DFT-PBEsol predicts that Al3As4In2N [R3m, no. 160] has a V/N of 22.2 A^3/atom.
MACE-MPA-0 (machine-learned potential) predicts that Ba2HgZnO4 [P4/mmm] (+1% biaxial strain in the (001) plane) has a minimum optical phonon frequency ω_min at the Γ point (imaginary modes negative) of 42.10 cm-1.
PET-MAD-S 1.6 (machine-learned potential) gives C4NbTa3 [R-3m, no. 166] ((0001) plane strained biaxially by -1.5%) a V/N of 11.0 A^3/atom.
DFT-PBE gives Cd2S2SeZn [Imm2, no. 44] a V/N of 25.2 A^3/atom.
PET-OMAD-S (machine-learned potential) predicts that BrCl3Li4 [Cmmm, no. 65] (-3% strain applied along the [100] axis) (remark: without LO-TO splitting) has a highest Γ-point phonon frequency of 416 cm-1.
DFT-r2SCAN predicts that Ti2VTa2C5 [R-3m] (+1.5% biaxial strain in the (0001) plane) has a calculated energy band gap of 0.00 eV.
DFT-PBEsol gives hexagonal molybdenum phosphide (remark: without LO-TO splitting) a highest Γ-point phonon frequency of 413 cm-1. When it is measured, the highest zone-centre phonon is 409 cm⁻¹ (single crystal, Raman at room temperature).
DFT-PBE gives CdMgO6Sn2 [Cm, no. 8] a calculated energy band gap of 1.23 eV.
DFT-PBE gives LuAlO3 [R32] (on the lattice of ScAlO3) a minimum optical phonon frequency ω_min at the Γ point (imaginary modes negative) of 136.3 cm-1.
SevenNet-l3i5 (machine-learned potential) gives GeSi3 [P-4m2, no. 115] an elastic stiffness coefficient c44 of 50.93 GPa, a polycrystalline Poisson's ratio ν (Hill average) of 0.280, a theoretical Vickers hardness (Hv, empirical model) of 6.674 GPa, a polycrystalline longitudinal sound velocity of 6.857 km/s, a transverse elastic wave velocity in the polycrystal of 3.792 km/s and a Debye temperature from elastic constants of 454.6 K.
PBE+U predicts that Co3Bi4O6F6 [P1] has a V/N of 15.2 A^3/atom.
PET-OMat-S (machine-learned potential) gives CoCuS2 [R-3m, no. 166] (remark: without LO-TO splitting) a highest Γ-point phonon frequency of 295 cm-1.